Calculated properties

1. silver thioarsenate (Ag3AsS4) in #31, Bi_As, 1-in-4 replacement: HSE06 (remark: doubtful) calculated widest gap near the Fermi level 1.024 eV
2. ordered Cd0.25Hg0.75Se in #31, Sb_Hg (site 2 of 2), 8.33% Sb doping: r2SCAN+D3(BJ) calculated widest gap near the Fermi level 0.475 eV, calculated gap between filled and empty levels 0.000 eV
3. Be2Zn3Se5 in R3m, neutral Se vacancy (site 3 of 5), 40-atom cell: HSE06 calculated widest gap near the Fermi level 1.877 eV, calculated gap between filled and empty levels 1.877 eV
4. ordered Cd0.75Zn0.25Se in #215: GW (G₀W₀@r2SCAN) calculated widest gap near the Fermi level 1.413 eV, calculated gap between filled and empty levels 1.413 eV
5. zinc-blende AlAs in F-43m, Li substituting for Al, 1 in 16: r2SCAN (remark: doubtful: the moment doesn't fit the electron count, so bands are partly filled on this k-mesh) calculated widest gap near the Fermi level 1.676 eV, calculated gap between filled and empty levels 0.000 eV [experiment: undoped AlAs (F-43m): band gap = 2.16 eV (approximate)]
6. Sr2LiSiO4F in #11, Ga_Si, 1-in-4 replacement: r2SCANh calculated widest gap near the Fermi level 4.729 eV, calculated gap between filled and empty levels 1.222 eV, net spin moment of the cell 1 μB, largest spin moment on one atom 0.474 μB
7. Cs2NaInBr6 in Fm-3m, neutral Cs interstitial, 30-atom cell: HSE06 calculated widest gap near the Fermi level 2.578 eV, calculated gap between filled and empty levels 0.000 eV
8. barium titanate (BaTiO3) in #20, Mg_Ba (site 1 of 2), 1-in-6 replacement: HSE06 calculated widest gap near the Fermi level 4.106 eV, calculated gap between filled and empty levels 4.106 eV [experiment: undoped BaTiO3 (perovskite, P4mm): band gap = 3.3 eV (approximate)]
9. potassium tetrafluoroargentate(III) (KAgF4) in #140, O_F, 12.5% O doping: TASK calculated widest gap near the Fermi level 5.985 eV, calculated gap between filled and empty levels 1.328 eV
10. BiBa2I in #166, Ca_Ba, 1-in-14 replacement: DD-r2SCANH calculated widest gap near the Fermi level 1.863 eV, calculated gap between filled and empty levels 1.863 eV
11. Ba2Ca2PBiO in #107, Rb_Ba (6-fold site), 1-in-10 replacement: HSE06 calculated widest gap near the Fermi level 0.968 eV, calculated gap between filled and empty levels 0.000 eV
12. Ga2MnWO8 in Cmmm: HSE06 calculated widest gap near the Fermi level 1.960 eV, calculated gap between filled and empty levels 1.960 eV, largest spin moment on one atom 2.726 μB
13. ZnCd3S2Se2 in #38, Va_S⁰ (4-fold site), simulation box of 32 atoms: HSE06 calculated widest gap near the Fermi level 1.210 eV, calculated gap between filled and empty levels 1.210 eV
14. ZnSc4MgO8 in #160, Va_O⁰ (next to 3 Sc and 1 Zn), simulation box of 28 atoms: HSE06 calculated widest gap near the Fermi level 2.723 eV, calculated gap between filled and empty levels 2.723 eV
15. lanthanum diselenide (LaSe2) in #28, Cl_Se (site 1 of 4), 1-in-16 replacement: HSE06 calculated widest gap near the Fermi level 0.469 eV, calculated gap between filled and empty levels 0.000 eV [experiment: LaSe2 (P21/c): band gap = 1.06 eV (film, optical transmission)]
16. Ga3Mo in #136, Va_Ga⁰ (3-fold site), simulation box of 32 atoms: HSE06 calculated widest gap near the Fermi level 0.445 eV, calculated gap between filled and empty levels 0.000 eV